Calculated properties

Formula; Space group; System; Functional; Remark; Result; measured
trigonal Al₄TeSe₂S; P3m1; -; PBE0@PBE; -; calculated min. direct gap 2.680 eV; -
B2 MgAg; Pm-3m; -; LDA; -; atomic volume 16.9 Å3/atom; volume 18.00 Å³/atom (diffraction)
orthorhombic W₂MoReS₈; Pmm2; +0.75% biaxial strain in the (010) plane; PBE+D3(BJ); -; atomic volume 17.5 Å3/atom; -
trigonal Cr₃RuCN₃; P3m1; -; PBEsol; -; density of states within about 0.2 eV of the Fermi energy 0.687 states/eV per atom; -
orthorhombic Ag₆GaSb; Pmm2; -; SevenNet-l3i5 (machine-learned potential); -; lowest zone-center optical phonon frequency (negative if imaginary) 45.86 cm^-1; -
tetragonal V₂OSeI₂; P4mm; -; LDA; -; net magnetic moment μ 0.47 μB/atom; -
cubic Au₃In; Pm3̄m; -; r2SCAN; doubtful: it includes the strain energy of another functional's geometry; energy relative to the P3̄m1 phase -92.75 meV atom⁻¹; -
Rb2MgZnF6; P4/mmm; -; PET-MAD-S 1.6+D3(BJ) (machine-learned potential); -; lowest zone-center optical phonon frequency (negative if imaginary) 99.77 cm^-1; -
HgPSe2S; -; sheet; PBEsol; -; calculated E_gap 1.46 eV; -
wurtzite gallium(III) phosphide; -; +1.5% biaxial strain in the (0001) plane; r2SCAN; -; "a-axis lattice constant 3.900 Å; lattice constant c 6.306 Å; density 4.027 g/cc; average nearest-neighbor distance ⟨d_NN⟩ 2.373 Å; minimum first-shell distance around Ga 2.373 Å; maximum first-shell Ga–neighbour separation r_max 2.383 Å"; "GaP (P63mc): a = 3.839, c = 6.34 Å (nanostructure, powder X-ray diffraction); unstrained GaP (zincblende, F-43m): density 4138 kg/m³ (298 K)"
orthorhombic magnesium silicon arsenide; Pna2₁; -; TASK; -; calculated min. direct gap 2.563 eV; MgSiAs2 (I-42d): band gap 1.83 eV
monoclinic Cd₆Hg₂MgZnTe₁₀; Pm; -2% biaxial strain in the (001) plane; PBE; doubtful: the gap is so narrow that the bands may be inverted; m_h* (harmonic average over directions) 0.097 m_e; -
orthorhombic MnCoB₂; Pmn2₁; -; PBEsol; -; "density of states within about 0.2 eV of the Fermi energy 0.525 states/eV per atom; spin polarisation in the vicinity of the Fermi level -45.73 %; maximum spin magnetic moment on a single atom 1.613 Bohr magnetons"; -
hexagonal TiMoSe₂Te₂; P6̄m2; -; PBE+D3(BJ); -; formation energy from the elements -0.57 eV per atom; -
hexagonal SiGe; P6̄m2; +0.8% biaxial strain in the (10-10) plane; LDA; -; lowest zone-center optical phonon frequency (negative if imaginary) 55.39 cm^-1; -
trigonal InSc₂AlN₄; P3m1; -; MACE-MPA-0 (machine-learned potential); -; elastic tensor component C44 61.55 GPa; -
rhombohedral YSc₂Al₂N₅; R3m; -; PBE; -; "density 4.609 g/cc; average nearest-neighbor distance ⟨d_NN⟩ 2.189 Å; a-axis lattice constant 3.147 Å; lattice constant c 38.16 Å; average of the 6 shortest interatomic distances from the Al site 2.140 Å"; -
germanium monoselenide; -; two-dimensional (2D) nanosheet, +0.75% uniaxial strain along a shortest lattice vector; r2SCAN; -; valence band maximum below the vacuum level 4.38 eV; -
trigonal SbB₂P₃; P3m1; -; r2SCAN; -; density of states within about 0.2 eV of the Fermi energy 0.165 states/eV per atom; -
AgNi; P4/mmm; -; PBEsol; -; "density of states within about 0.2 eV of the Fermi energy 1.421 states/eV per atom; mean carrier speed at the Fermi energy 2.593 10⁵ m/s; spin polarisation in the vicinity of the Fermi level -56.99 %; maximum spin magnetic moment on a single atom 0.295 Bohr magnetons"; -
InGa2AlO6; Cm; +1.5% biaxial strain in the (001) plane; PBEsol; -; "a-axis lattice constant 12.70 Å; lattice constant b 3.159 Å; lattice constant c 5.824 Å; density 5.499 g/cc; average nearest-neighbor distance ⟨d_NN⟩ 1.863 Å; minimum first-shell distance around In 2.091 Å"; -
trigonal magnesium bismuthide; P3̄m1; on the lattice of Mg3Sb2; PBEsol; doubtful; "elastic tensor component C44 21.64 GPa; Poisson's ratio ν_H in the Hill approximation 0.330; speed of sound (longitudinal, polycrystalline) 3.546 km s⁻¹; shear sound speed (polycrystalline) 1.787 km s⁻¹; Debye characteristic temperature from elastic data 201.8 K"; unstrained Mg3Bi2 (P-3m1): longitudinal speed of sound 3.12 km/s (polycrystal, resonant ultrasound spectroscopy), transverse speed of sound 1.522 km/s (polycrystal, resonant ultrasound spectroscopy), Debye temperature 175 K (single crystal, calorimetric, T^3 term of low-temperature heat capacity)
rhombohedral FeF3; R-3c; +3% biaxial strain in the (0001) plane; LDA; doubtful: it relaxed to a cell whose proportions differ from the given one's by over 8%; "highest Γ-point phonon frequency of the simulation cell 690.0 cm^-1; maximum spin magnetic moment on a single atom 4.089 Bohr magnetons; E(ε) − E(0) 73.87 meV atom⁻¹; direction-averaged in-plane stress σ_ip (positive for tension) -9.358 GPa"; unstrained FeF3 (rhombohedral, R-3c): ordered moment 4.45 μB (for Fe, neutron diffraction)
tetragonal Pb₆SnSe₇; I4/mmm; -; PBE; -; "a-axis lattice constant 4.382 Å; lattice constant c 43.38 Å; density 7.632 g/cc; average nearest-neighbor distance ⟨d_NN⟩ 3.080 Å"; -